First-principles data

r²SCAN+U run on NaFe₂F₆ in C2 finished: volume = 12.0 Å³ per atom
r²SCAN+rVV10 run on BaCuTeO₄ in Cc finished: volume = 16.1 Å³ per atom
PBE run on Sc₃TlN in Pm3̄m finished: volume = 17.9 Å³ per atom
r²SCAN+U run on Rb4ScCr2F12 in I41md finished: volume = 15.9 Å³ per atom
r2SCAN run on URh2In in I4/mmm finished: volume = 18.6 Å³ per atom
PBE run on Ni5CuP in P4/mmm finished: volume = 11.5 Å³ per atom
r²SCANh run on NaCuC₂ in P4/mmm finished: volume = 17.1 Å³ per atom
HSE06 run on Ca₂TiReO₆ in P2₁/c finished: volume = 11.4 Å³ per atom
r²SCAN+rVV10 run on RbCd₄As₃ in P4/mmm finished: volume = 26.4 Å³ per atom; vs experiment: RbCd4As3 (R-3m): volume 26.70 Å³/atom (200 K, diffraction)
PBE run on Nb₃Co₄Sb₄ in P4̄3m finished: volume = 19.0 Å³ per atom
r²SCANh run on KNaO in P4̄3m finished: volume = 17.4 Å³ per atom
PBE run on SrAu2O4 in I41/a finished: volume = 14.5 Å³ per atom; vs experiment: volume 13.88 Å³/atom (diffraction)